Formula & Symmetry & System & Functional & Theoretical energy gap [eV] & expt. \\
\hline
ordered Mg₀.₅Cd₀.₅GeAs₂ & I4̄ & - & HSE06 & 1.0 & - \\
Sn₂NbTa₂ & P4/mbm & - & PBEsol & 0.0 & - \\
Sn₃Si₅GeC₃ & Cm & +3% biaxial strain parallel to (001) & HISS+SOC & 0.5 & - \\
Ti3Ir2NiAl3 & P-62m & - & HSE06 & 0.0 & - \\
GeSi3 & P-6m2 & -3% biaxial strain in the (0001) plane & r²SCAN-L & 0.5 & - \\
In₆Pt & P4/mmm & - & HSE06 & 0.0 & - \\
Cs2K2ZnP2 & R-3m & - & DD-r²SCANH & 2.2 & - \\
Ta2TiGeSi5 & C2 & - & HSE06 & 0.0 & - \\
IrBaBr₆ & R3̄m & - & r²SCAN & 0.0 & - \\
germanium (Ge) & P2₁/m & - & GFN1-xTB (tight binding) & 0.0 & - \\
TiWC₂ & P6̄ & - & HSE03 & 0.0 & - \\
La2SbSe & C2/m & - & HSE06 & 0.0 & - \\
Rh₂HfSc₂ & P3̄m1 & - & HSE06 & 0.0 & - \\
TiSiC₂ & P4̄m2 & +2% strain along the [001] axis, no transverse cell relaxation & GW (G0W0@PBEsol) & 0.8 & - \\
Ac₂O₂Se & P3̄m1 & - & HSE12s & 3.4 & - \\
MgTe & F-43m & -2% uniaxial strain along [110] & DSH & 3.6 & unstrained MgTe (F-43m): band gap = 3.6 eV \\
ordered CdS₀.₂Se₀.₂Te₀.₆ & R3m & -0.8% axial strain in the [0001] direction & DD-r²SCANH & 1.3 & - \\
TiNbWAl & P4mm & at 2.5 GPa & HISS+SOC & 0.0 & - \\
PtCu & P4mm & - & r²SCAN+SOC & 0.0 & - \\
ZrHfN₂O & I4mm & pressure: 12 GPa & LDA (VWN) & 1.7 & - \\
half-Heusler FeTaSb & - & +1.6% biaxial strain parallel to (111) & PBEsol & 0.8 & unstrained FeTaSb (F-43m): band gap = 0.53 eV (room-temperature FTIR reflectance) \\
PbHgCu₂S₂Te₂ & Fmm2 & - & HISS & 0.0 & - \\
scandium aluminate (ScAlO₃) & P2₁/m & -3% biaxial strain parallel to (100) & SCAN0 & 7.9 & - \\
Bi₄O₇ & P1̄ & (001)-plane biaxial strain: +2%, cell clamped out of plane & r²SCAN & 1.5 & unstrained Bi4O7 (P-1): band gap = 1.89 eV (optical gap quoted from earlier work) \\
ordered Mg₀.₂₅Cd₀.₇₅S₀.₅Te₀.₅ & Pm & fixed MgZn₃S₂Te₂ cell & LDA & 0.8 & - \\
strontium aluminate (SrAl₂O₄) & Pnma & - & DD-r²SCANH & 7.8 & SrAl2O4 (P21): band gap = 6.5 eV \\
Hg₄PbSeTe₄ & R3m & fixed CdHg₄SeTe₄ cell & HSE06 & 0.3 & - \\
InCuZr₆ & Pm3̄ & - & HSE06 & 0.0 & - \\
hafnium trisulfide (HfS₃) & P2₁/m & +3% axial strain in the [100] direction & DD-RSH-CAM & 2.2 & unstrained HfS3 (ZrSe3 type, P21/m): optical gap = 2.8 eV (optical absorption) \\
CaZn4Se5 & I-4m2 & - & TASK & 2.9 & - \\
GaAs & Cmc21 & - & TPSSh & 1.2 & GaAs (phase not stated): band gap = 1.43 eV (near room temperature) \\
CoGdGe₃ & Fmm2 & - & HSE06 & 0.0 & - \\